- ZrPtSe2Te2 (P3m1), Bi substituting for Se (next to 3 Zr), 1 in 8: MACE-MPA-0 (machine-learned potential) (remark: doubtful: it includes the strain energy of another functional's geometry) substitutional energy 2.28 eV
- MgTi2C (R3m), nitrogen atom occupying a carbon lattice site (NC), 1 in 7: r2SCAN+D3(BJ) density of states within about 0.4 eV of the Fermi energy 0.649 states/eV per atom
- L12 TaRh3 (Pm-3m), (111) facet, 8.9 Å film: GGA-PBEsol surface energy σ 2.76 J/m²
- Ti2Ni5Pd (I4/mmm): GGA-PBEsol formation energy per atom -0.49 eV atom⁻¹
- Pb3Sn2SeTe4 (I4/mmm), (110) facet, 12.6 Å film: r²SCAN ionization energy 4.29 eV
- MgRu2Ge2 (P4/mbm), iron atom occupying a ruthenium lattice site (FeRu), 1 in 12: HSE (remark: doubtful: it includes the strain energy of another functional's geometry) substitutional energy 2.36 eV
- AuAg3 (Cmcm): EAM (force field) cell volume per atom 17.0 Å3/atom
- GdP5 (P21/m): GGA-PBEsol unit-cell parameter a 4.834 Å, unit-cell parameter b 9.405 Å, lattice constant c 5.333 Å, ρ_calc 4.401 g/cc, ⟨d_NN⟩ 2.297 Å, conventional-cell β 103.7 deg [experimental value: a = 4.928, b = 9.446, c = 5.37 Å (diffraction structure determination, on the paper's own axes)]
- Rh6Zn5B (Immm), (001) surface, 6.1 Å film: vdW-DF2 (remark: doubtful: it includes the strain energy of another functional's geometry) surface energy σ 0.93 J/m²
- MgLa2Ni4Ge3 (P-4m2), neutral lanthanum vacancy defect (VLa), 30-atom cell, from the pure elements: LDA (remark: doubtful: it includes the strain energy of another functional's geometry) defect formation energy 4.48 eV
- Sr3Pt4Al4 (I-42m), germanium atom occupying an aluminum lattice site (GeAl), 1 in 12: r²SCAN density of states within about 0.4 eV of the Fermi energy 0.402 states/eV per atom
- Pb4SSeTe2 (R-3m), neutral tellurium-on-lead antisite defect (TePb) (next to 3 Se and 3 Te), 32-atom cell: evGW0@r2SCAN calculated largest gap near E_F 0.454 eV, calculated HOMO-LUMO energy gap ΔE_HL 0.454 eV
- Sc2Rh6B (Fm-3m), neutral interstitial boron (B_i), 36-atom cell, from the pure elements: BLYP (remark: doubtful: it includes the strain energy of another functional's geometry) defect formation energy 1.04 eV
- Heusler MnRu2Ga, (110) facet, 8.4 Å film: r²SCAN (remark: not the ground state; doubtful) ⟨d_NN⟩ 2.543 Å, separation of the film's two opposite outermost atomic planes 6.724 Å, shortest interatomic contact 2.485 Å
- VPd3 (Pm-3m): PBEsol+DMFT largest long-lived d-shell local moment in the paramagnetic state 1.731 μB, max. instantaneous d moment 2.444 μB
- La2RuAlO6 (R-3), (11-20) surface, 11.1 Å film: SevenNet-0 (machine-learned potential) surface energy σ 0.96 J/m²